DFT results

Q: What does r²SCAN+rVV10 give for ZrTiPd (P4/nmm, #129)?
A: The calculated band-gap energy is 0.00 eV.

Task: estimate the HSE06 result for BaCaCdAsBi (Cmc2_1, #36).
Answer: calculated band-gap energy 0.83 eV

Task: estimate the HISS result for NbMn4P2(0 0 1) surface (P4_2/mnm, #136) (t_film = 9.0 Å).
Answer: calculated band-gap energy 0.00 eV

Task: estimate the GW (G0W0@r²SCAN) result for a two-dimensional crystal of HgTeSe2 (C2/m, #12) (3-layer stack).
Answer: calculated band-gap energy 1.49 eV

Q: What does HSE06 give for Y3NbRu4 (P4/mmm, #123)?
A: The calculated band-gap energy is 0.00 eV.

Q: What does HSE06 give for the (100) surface of AuAg2In (I-4m2) (6.3 Å film)?
A: The calculated band-gap energy is 0.00 eV.

Q: What does HSE06 give for Pt7Ni2(11-20) surface (P-31m, #162) (t_film = 9.4 Å)?
A: The calculated band-gap energy is 0.00 eV.

Task: estimate the PBEsol result for ScSeS(0 0 1) surface (C2/m, #12) (t_film = 20.2 Å).
Answer: calculated band-gap energy 0.40 eV

Q: What does PBEsol give for K2TeI3Br (Fmm2, #42)?
A: The calculated band-gap energy is 1.34 eV.

Q: What does HSE06 give for a slab cut parallel to the (010) plane of SrYAuSe3 (film thickness ~8 Å, plane indexed on the ordered lattice)?
A: The calculated band-gap energy is 2.71 eV.

Task: estimate the HISS result for RaMg2S3(0 1 0) surface (Immm, #71) (t_film = 13.0 Å).
Answer: calculated band-gap energy 3.47 eV

Task: estimate the r²SCAN+D3(BJ)-ATM result for YHOS (P21/m).
Answer: calculated band-gap energy 3.03 eV

Experiment gives TlCl (Pm-3m) a band gap of 3.2 eV (single crystal, luminescence excitation spectra).
Task: estimate the HSE06 result for TlCl (Fm-3m, #225).
Answer: calculated band-gap energy 3.33 eV

Q: What does HSE06 give for the (101) surface of NbPt3Al2 (P4/mmm) (13.7 Å film)?
A: The calculated band-gap energy is 0.00 eV.

Task: estimate the HSE06 result for LiSrP(11-20) surface (P-6m2, #187) (t_film = 10.6 Å).
Answer: calculated band-gap energy 0.98 eV

When TaNO (P21/c) is measured, the band gap is 2.5 eV.
Q: What does PBEsol give for TaNO (I4_1md, #109)?
A: The calculated band-gap energy is 1.46 eV.

Q: What does HISS give for a slab cut parallel to the (100) plane of BaAgCuSb2 (film thickness ~7 Å, plane indexed on the ordered lattice)?
A: The calculated band-gap energy is 0.00 eV.

Task: estimate the BLYP+D3(BJ) result for MgCdTe2(1 1 0) surface (Pmc2_1, #26) (t_film = 11.9 Å).
Answer: calculated band-gap energy 1.93 eV

Q: What does r²SCAN+rVV10 give for MgTi(1 0 1) surface (P4/nmm, #129) (t_film = 8.2 Å)?
A: The calculated band-gap energy is 0.00 eV.

Task: estimate the HISS result for Rb2LiAlH6(1 1 0) surface (Fm-3m, #225) (t_film = 8.4 Å).
Answer: calculated band-gap energy 3.42 eV

Q: What does HSE06 give for Rb2TcBr2I4(0 0 1) surface (C2/m, #12) (t_film = 18.9 Å)?
A: The calculated band-gap energy is 0.00 eV.

Q: What does HSE06 give for HfTi3Ir2Al16 (I4mm, #107)?
A: The calculated band-gap energy is 0.00 eV.

In experiments on SnTe (Fm-3m), the band gap is 0.18 eV (NaCl type, 300 K).
Task: estimate the optB88-vdW result for rocksalt SnTe (Fm-3m, #225) (remark: doubtful: the gap is so narrow that the bands may be crossed or inverted).
Answer: calculated band-gap energy 0.13 eV

Q: What does HSE06 give for the (100) surface of InSeO3F (P21/m) (8.4 Å film)?
A: The calculated band-gap energy is 4.13 eV.